Within PET-OMat-S (machine-learned potential), rhombohedral CrNiTe<sub>2</sub> (space group R3m) is found to have an elastic constant C<sub>11</sub> of 52.15 GPa, an elastic constant C<sub>12</sub> of 53.57 GPa, an elastic constant C<sub>13</sub> of 47.29 GPa, an elastic constant C<sub>33</sub> of 67.82 GPa and an elastic constant C<sub>44</sub> of -21.32 GPa. Within PBE, tetragonal TaMoC<sub>2</sub> (space group P4/mmm) is found to have an a of 3.128 angstrom, a lattice parameter c of 4.425 angstrom, a density ρ of 11.54 g/cm^3, a mean nearest-neighbour distance of 2.212 angstrom, a shortest Ta–neighbor distance in the first coordination shell of 2.212 angstrom and a first-shell Ta bond distance (max.) of 2.212 angstrom. tetragonal BiOCl (space group P4/nmm) was studied in HSE06@PBE, where its calculated electronic band gap equals 3.63 eV. As measured, it has a band gap of 3.44 eV. Within PET-MAD-S 1.6+D3(BJ) (machine-learned potential), Ca2Mg4SbBi3 (space group Cm) is found to have an average volume per atom of 29.2 Å3/atom. InGa3B4O12 (space group R32) was studied in PBE, where its calculated smallest valence-to-conduction band gap at the same k-point equals 2.591 eV. Within PBE, orthorhombic RuCS (space group Pmn2<sub>1</sub>) (under biaxial strain of -2.4% in the (100) plane) is found to have a DOS within ~0.2 eV of E<sub>F</sub> of 0.282 states/eV per atom, a total energy per atom referenced to zero strain of 23.55 meV per atom and an avg. in-plane stress (+ = tension) of -13.17 GPa. Within GLLB-SC, rhombohedral GeS (space group R3m) (ε_[0001] = +1%, uniaxial) is found to have a calculated smallest valence-to-conduction band gap at the same k-point of 0.506 eV. In the lab, unstrained GeS (Pnma) shows a smallest direct gap of 1.7 eV (single crystal, 20 K, photoreflectance). Within PBEsol, a sheet of Zr2P2ClBr (remark: doubtful) is found to have a VBM depth below vacuum of 4.11 eV. TaAsBr (space group P-6m2) was studied in PBE+D3(BJ), where its DOS within ~0.2 eV of E<sub>F</sub> equals 0.543 states/eV per atom. tetragonal MnCoNi<sub>6</sub> (space group P4/mmm) was studied in MACE-MPA-0 (machine-learned potential), where its lowest q = 0 optical phonon frequency ν<sub>opt</sub> (minus sign if imaginary) equals 143.4 cm^-1. Within PET-OMAD-S (machine-learned potential), HfTaN2 (space group P-6m2) is found to have an E<sub>f</sub> of -1.60 eV/atom. orthorhombic Pt<sub>5</sub>Pd<sub>3</sub>Pb<sub>2</sub>Ge<sub>2</sub> (space group Pmm2) (under 4.5 GPa) was studied in AM05, where its calculated electronic band gap equals 0.00 eV. fcc Rh was studied in LDA, where its elastic constant C<sub>44</sub> equals 223.2 GPa, its Poisson's ratio ν<sub>H</sub> in the Hill approximation equals 0.258, its isotropic aggregate V<sub>P</sub> equals 6.612 km s⁻¹, its polycrystalline transverse sound velocity equals 3.778 km s⁻¹ and its Debye temperature from elastic constants equals 528.1 K. Measurements on Rh (Fm-3m) find a C44 of 184 GPa (single crystal), a Poisson's ratio of 0.27, a longitudinal speed of sound of 6190 m/s (fcc, 293 K), a transverse speed of sound of 3470 m/s and a Debye temperature of 480 K (low-temperature value). TiV3O8 (space group C2/m) (+1.5% shear strain between [100] and [010]) was studied in HSE03, where its net magnetization equals 0.25 μ_B/atom. Sn2GeSe3 (space group P-3m1) (+3% biaxial strain in the (10-10) plane, other dimensions held) was studied in PET-OMAD-S (machine-learned potential), where its total energy per atom referenced to zero strain equals 16.28 meV per atom and its avg. in-plane stress (+ = tension) equals 3.285 GPa. orthorhombic LiCo<sub>5</sub>O<sub>8</sub> (space group Pmna) was studied in PBE+U, where its net magnetization equals 0.00 μ_B/atom. Within PBE, Sc2InAlO6 (space group R3) is found to have a density ρ of 4.800 g/cm^3, a mean nearest-neighbour distance of 2.000 angstrom, an a of 5.297 angstrom, a lattice parameter c of 14.00 angstrom and an In-site bond length averaged over the 6 nearest neighbours of 2.213 angstrom. Al3NPAs (space group P3m1) was studied in PBEsol, where its E<sub>f</sub> equals -0.48 eV/atom. CrMnTe2 (space group P-3m1) (on the lattice of CrFeTe2) was studied in AM05, where its DOS within ~0.2 eV of E<sub>F</sub> equals 1.180 states/eV per atom, its average band velocity magnitude at E<sub>F</sub> equals 2.369 10⁵ m/s, its spin polarisation near the Fermi level equals -31.20 % and its maximum local spin moment equals 2.824 μB. KTaO2S (space group P4/mmm) (at 5 GPa) was studied in GW (G0W0 from PBE), where its calculated smallest valence-to-conduction band gap at the same k-point equals 1.998 eV. monoclinic Hf<sub>2</sub>ZrSiO<sub>8</sub> (space group Cm) was studied in MACE-MPA-0 (machine-learned potential), where its average volume per atom equals 13.5 Å3/atom. Within CHGNet 0.3.0 (machine-learned potential), rhombohedral InAsNi<sub>2</sub>O<sub>6</sub> (space group R3) (cell parameters taken from InSbNi<sub>2</sub>O<sub>6</sub>) is found to have a lowest q = 0 optical phonon frequency ν<sub>opt</sub> (minus sign if imaginary) of 89.53 cm^-1. Cu2O (space group Pn-3m) was studied in PBEsol, where its elastic constant C<sub>44</sub> equals 3.23 GPa, its Poisson's ratio ν<sub>H</sub> in the Hill approximation equals 0.482, its isotropic aggregate V<sub>P</sub> equals 4.705 km s⁻¹, its polycrystalline transverse sound velocity equals 0.869 km s⁻¹ and its Debye temperature from elastic constants equals 127.3 K. Experimentally, it has a C44 of 12.1 GPa (pulse-echo), a Poisson's ratio of 0.454 (single crystal, ultrasonic), a longitudinal speed of sound of 4.5 km/s (single crystal) and a Debye temperature of 188 K. Within GFN1-xTB (tight binding), orthorhombic InGaN<sub>2</sub> (space group Pmn2<sub>1</sub>) (under biaxial strain of -1% in the (001) plane) is found to have a total energy per atom referenced to zero strain of 1.617 meV per atom and an avg. in-plane stress (+ = tension) of -1.778 GPa. rhombohedral Ru<sub>2</sub>CoPdSi<sub>8</sub> (space group R3m) (under 9 GPa) was studied in WC, where its DOS within ~0.4 eV of E<sub>F</sub> equals 0.336 states/eV per atom. Sc3InN4 (space group Cmmm) (+2.4% biaxial strain in the (001) plane, other dimensions held) was studied in LDA, where its hole eff. mass (directional harmonic avg.) equals 0.348 m_0, its total energy per atom referenced to zero strain equals 20.95 meV per atom and its avg. in-plane stress (+ = tension) equals 11.54 GPa. Within PET-OMat-S (machine-learned potential), ferroelectric LiNbO<sub>3</sub> (under biaxial strain of -3% in the (11-20) plane) is found to have a total energy per atom referenced to zero strain of 14.96 meV per atom and an avg. in-plane stress (+ = tension) of -7.503 GPa. Within PBE, orthorhombic ScGaAlN<sub>3</sub> (space group Imm2) is found to have an effective mass of electrons of 0.51 m_0. Within PBE, tetragonal CoNi<sub>2</sub>Ge<sub>6</sub> (space group I4/mmm) is found to have an a of 4.050 angstrom, a lattice parameter c of 17.16 angstrom, a density ρ of 7.225 g/cm^3, a mean nearest-neighbour distance of 2.468 angstrom, a shortest Ni–neighbor distance in the first coordination shell of 2.476 angstrom and a first-shell Ni bond distance (max.) of 2.500 angstrom. Within r2SCAN, rhombohedral Sn<sub>3</sub>Ge<sub>3</sub>N<sub>8</sub> (space group R-3m) is found to have an average volume per atom of 11.5 Å3/atom. Within GFN1-xTB (tight binding), tetragonal Ag<sub>3</sub>AuCl<sub>4</sub> (space group I4/mmm) (remark: doubtful: it relaxed to a cell whose proportions differ from the given one's by over 8%) is found to have an elastic constant C<sub>33</sub> of 92.70 GPa, an elastic constant C<sub>44</sub> of 2.63 GPa, a Poisson's ratio ν<sub>H</sub> in the Hill approximation of 0.448, an isotropic aggregate V<sub>P</sub> of 3.438 km s⁻¹, a polycrystalline transverse sound velocity of 1.051 km s⁻¹ and a Debye temperature from elastic constants of 127.7 K. Within PBE, HfTi2MoN4 (space group P3m1) (at 1.5 GPa) is found to have a volumetric strain of -0.532 %.